When Cu2ZnGeSTe3 [#38] (6 GPa) is calculated with GGA-PBEsol, the atomic volume is 22 Å³/atom.
When OsSn2 [#140] is calculated with PET-MAD-S 1.6 (machine-learned potential), the atomic volume is 20 Å³/atom.
When Ag3InAl2Se6 [#82] (4 GPa) is calculated with GGA-PBEsol, the atomic volume is 24 Å³/atom.
We ran GGA-PBEsol on bismite (bismuth sesquioxide) and found that its atomic volume is 16 Å³/atom. As measured, it has a volume of 16.47 Å³/atom (diffraction).
We ran GGA-PBEsol on Y2ZnMnO6 [C2/m] (spins alternating (010) planes) and found that its atomic volume is 11 Å³/atom.
When A15 Mo3Ge [#223] (3 GPa) is calculated with GGA-PBEsol, the atomic volume is 15 Å³/atom.
We ran MACE-MPA-0 (machine-learned potential) on copper indium oxide [#5] (remark: doubtful: it relaxed to a cell whose proportions differ from the given one's by over 8%) and found that its atomic volume is 15 Å³/atom. As measured, CuInO2 (R-3m) has a volume of 13.60 Å³/atom (diffraction).
We ran PET-OMAD-S (machine-learned potential) on Cu2HgSiSe4 [Pmn21] and found that its atomic volume is 22 Å³/atom.
We ran r2SCAN+D3(BJ) on C18H10Cl2O2S2 [P-1] (at 2 GPa) and found that its atomic volume is 10 Å³/atom. In experiments on C18H10Cl2O2S2 (P-1) at ambient pressure, the volume is 11.20 Å³/atom (130 K, diffraction).
When CsCaP [P4/nmm] is calculated with MACE-MPA-0 (machine-learned potential), the atomic volume is 34 Å³/atom.
We ran GAM on La2Ni2Au [#65] ((001)-plane biaxial strain: -2.4%) and found that its atomic volume is 23 Å³/atom.
We ran HSE06+D3 on carbon ditelluride [#64] and found that its atomic volume is 37 Å³/atom.